Calculated properties

[PBEsol] Ga3GeIr4 (space group P4/mmm), cell parameters taken from Co4Ga3Ge (remark: without LO-TO splitting): top zone-centre optical mode = 336 cm-1
[r²SCAN] calcite-type CCdO3, external pressure of 3 GPa (remark: without LO-TO splitting): top zone-centre optical mode = 1422 cm-1 [measured: CCdO3 (R-3c) at ambient pressure: highest zone-centre phonon = 1393 cm⁻¹ (powder, Raman at ambient conditions)]